DFT results

formula  symmetry  system  method  remark  result  experimental value
Sc3Pd2Cu  P-3m1  -  hybrid DFT (HSE06)  -  N(E) within ~0.4 eV of EF 0.531 states/eV per atom  -
P₄Pb₃  P-43m, cubic  -  PET-OMat-S (machine-learned potential)  -  compression modulus 31 GPa  -
PZT 50/50  P4/mmm, tetragonal  -  hybrid DFT (HSE06)  -  calculated minimum direct band gap 2.886 eV  -
Ba₃CaO₈Rh₂  P-3m1, trigonal  -  DFT (PBEsol)  -  magnetic moment 0.1 μB/atom  -
NbNi6Ge6  P6/mmm  -  DFT (r2SCAN)  -  compression modulus 176 GPa  -
Al₃Co₃MoNb  Pmm2, orthorhombic  -  DFT (LDA)  doubtful: it includes the strain energy of another functional's geometry  E_form -0.1 eV atom⁻¹  -
TiVGe2  Pmm2  +3% biaxial strain in the (100) plane  DFT (r2SCAN)  -  maximum first-shell V–neighbour separation r_max 2.979 angstrom; (100) out-of-plane strain -2.659 %  -
S₂SeSn₅Te₂  I4mm, tetragonal  at 2 GPa  DFT (PBEsol)  -  atomic volume 27 Å3/atom  -
Se₄W₃  P6₃/m, hexagonal  -  DFT (r2SCAN)  -  atomic volume 21 Å3/atom  -
GePb₂SSn₂Te₄  Imm2, orthorhombic  +0.5% biaxial strain in the (001) plane  SevenNet-l3i5 (machine-learned potential)  -  atomic volume 32 Å3/atom  -
Ni2GeO4  Fd-3m  at 5 GPa  TASK  -  highest spin moment of any atom 1.716 μB  Ni2GeO4 (spinel, Fd-3m) at ambient pressure: ordered moment = 2.2 μB (for Ni, neutron diffraction)
CaFeGeO₆Sr  P4/nmm, tetragonal  -  TM  -  calculated energy gap 0.0 eV  -
Ag₅F₈In  C2/m, monoclinic  -  DFT (r2SCAN)  -  electron band mass 0.49 m_0  -
Ga₄MnRh₂  P4/mmm, tetragonal  -  DFT (r2SCAN)  -  atomic volume 15 Å3/atom  -
Cd₃MnTe₄  R3m, rhombohedral  no spin  DFT (r2SCAN)  -  ΔE vs. FM start 3329 meV per Mn atom  -
CrPt₁₄V  Imm2, orthorhombic  -  DFT (PBEsol)  -  atomic volume 15 Å3/atom  -
CoFe₄Ni₃  C2, monoclinic  -  DFT (r2SCAN)  -  average of the 12 shortest interatomic distances from the Co site 2.524 angstrom  -
Al₃InRh₄  P4/mmm, tetragonal  -1% biaxial strain in the (001) plane  TASK  -  calculated energy gap 0.0 eV  -
VNi2Si  P21/m  at 20 GPa  DFT (r2SCAN)  -  unit-cell edge length a 4.782 angstrom; b 3.667 angstrom; lattice constant c 5.013 angstrom; crystal density 7.703 g/cm^3; average nearest-neighbor distance ⟨dNN⟩ 2.292 angstrom; shortest Ni–X distance (X in the first shell) 2.212 angstrom  -
Co₄NiSi₉W  R3m, rhombohedral  -1.2% uniaxial strain along [1-100]  DFT (PBEsol)  -  N(E) within ~0.4 eV of EF 0.335 states/eV per atom; energy difference ΔE with respect to the unstrained lattice 1.438 meV atom⁻¹; longitudinal stress in uniaxial tension (+) or compression (−) -2.815 GPa  -
AuAg2Te2  C2/m  +2.4% biaxial strain in the (010) plane, other dimensions held  mBEEF  -  589 nm reflectivity 48.06 %; 589 nm refractive index 3.032; k (589 nm) 2.663; 193 nm refractive index 1.260; k (193 nm) 1.706  -
Al₃Rh₅  Cmmm, orthorhombic  +2% biaxial strain in the (010) plane, other dimensions held  BLYP  -  N(E) within ~0.2 eV of EF 0.663 states/eV per atom  -
C₅H₅NO₃S  P2₁/c, monoclinic  at 6 GPa  rVV10  -  electron band mass 1.66 m_0  -
C₅H₅Br₅  P2₁/c, monoclinic  at 4 GPa  r2SCAN+D3(BJ)  -  atomic volume 14 Å3/atom  C5H5Br5 (P21/c) at ambient pressure: volume = 16.50 Å³/atom (150 K, diffraction)